Calculations on Pd5Cu2Ga (space group Pbam) with r²SCAN yield a ρ_calc of 10.85 g/cm^3, an E_compound − E_competing phases of 5 meV/atom, a cohesive energy per atom of 4.22 eV/atom and a Fermi-level density of states of 0.25 per eV per atom.
With r2SCAN+rVV10, we obtain for ZnCoP2S6 (space group No. 4) a maximum local magnetic moment of 2.48 μ_B, a saturation magnetisation μ_0M_s of 0.00 T and an energy of the lowest non-ferromagnetic order relative to the ferromagnetic state of -3 meV per magnetic atom.
With r²SCAN, we obtain for Ag3Ta4S8 (space group No. 186) a formation energy per atom of -0.93 eV/atom.
Calculations on scheelite-type CaMoO4 (space group No. 88) with G₀W₀@r2SCAN (with r2SCAN's spin-orbit coupling added) yield a computed smallest direct gap from G0W0 with spin-orbit coupling of 5.67 eV and a computed G0W0+SOC direct–fundamental gap difference of 0.00 eV.
With r²SCAN, we obtain for Ti5Re3Ru (space group No. 107) an atomic volume of 15.2 Å³ per atom.
With r2SCAN+rVV10, we obtain for Pt9Si2As6 (space group Fm-3m) a bulk modulus of 141 GPa.
With r²SCAN, we obtain for Sr3La(CN2)2F5(22-1) surface (space group No. 8) a surface energy per unit area of 0.73 J m⁻².
With r²SCAN, we obtain for Ga4AsP3(100) surface (space group No. 215) a surface energy per unit area of 1.15 J m⁻².
Calculations on LaYSiO4Te (space group No. 57) with HSE yield a computed VBM–CBM gap of 2.97 eV.
Calculations on Bi2Sc3Zr3N4(010) surface (space group No. 58) with PET-MAD yield an E_ads(H2O, molecular) (MLIP energies and geometries) of -1.14 eV.
With r²SCAN, we obtain for the (10-10) surface of V5Mn4Fe (space group R-3m) a surface energy per unit area of 2.50 J m⁻².
With HSE, we obtain for MgAl2O4 (space group No. 35) a computed VBM–CBM gap of 6.77 eV.
Calculations on UZr3C4 (space group No. 214) with r²SCAN yield a rigidity modulus of 140 GPa and a Young's modulus of 348 GPa.
Calculations on chalcopyrite CuBTe2 with r2SCAN+rVV10 yield an atomic volume of 21.4 Å³ per atom.
Calculations on Ba3Ni2PdO9 (space group No. 194) with r2SCAN+U yield a formation energy per atom of -1.82 eV/atom.
Calculations on Hf3Zr2N4(31-2) surface (space group No. 12) with r²SCAN yield a surface energy per unit area of 1.63 J m⁻².
Calculations on LiZnI3 (space group No. 1) with a fit to the RPA's screening (on r2SCAN's bands) yield a screening wavenumber of 1.14 Å⁻¹.
With r²SCAN, we obtain for V5S8 (space group C2/m) (remark: the magnetic order is undecided) a net magnetic moment μ of 0.32 Bohr magnetons per atom.
Calculations on the (121) surface of AgInSnSe2S2 (space group Imma) with r²SCAN (remark: perhaps lowered by a distortion) yield a surface energy per unit area of 0.40 J m⁻².
With r²SCAN, we obtain for TlHf2N3 (space group No. 164) a computed VBM–CBM gap of 0.78 eV.
With r²SCAN, we obtain for the (10-10) surface of Tc3Co (space group P63/mmc) a work function of 4.68 eV.
With GGA-PBEsol, we obtain for Ti2GaAl4Ge (space group No. 12) an atomic volume of 15.4 Å³ per atom.
Calculations on MgMo6Se8(100) surface (space group No. 2) with r²SCAN yield a work function of 5.11 eV.
Calculations on TiTa3Si2 (space group No. 65) with GGA-PBEsol yield a ρ_calc of 11.44 g/cm^3, an E_compound − E_competing phases of -4 meV/atom and a Fermi-level density of states of 0.62 per eV per atom.
Calculations on Zr8O3N6 (space group No. 166) with r²SCAN yield an atomic volume of 12.3 Å³ per atom.
Calculations on Hf3CoSi3(001) surface (space group No. 12) with r²SCAN yield a surface energy per unit area of 1.89 J m⁻².
With HSE, we obtain for Zn2SeS (space group No. 115) a computed E_g^dir of 2.82 eV.
Calculations on Zr5Ge3Te(100) surface (space group No. 15) with r²SCAN yield a surface energy per unit area of 0.49 J m⁻².
Calculations on Mg6TiO8 (space group No. 12) with HSE yield a formation energy per atom of -2.88 eV/atom.
Calculations on K2MgSiS4 (space group No. 70) with HSE yield a computed E_g^dir of 4.46 eV.
With r²SCAN, we obtain for FeNi7N (space group No. 51) a bulk modulus of 212 GPa.
With r2SCAN+D4, we obtain for GeTe (space group No. 29) an atomic volume of 29.6 Å³ per atom. Measurements on GeTe (Fm-3m) find a volume of 27.16 Å³/atom (diffraction).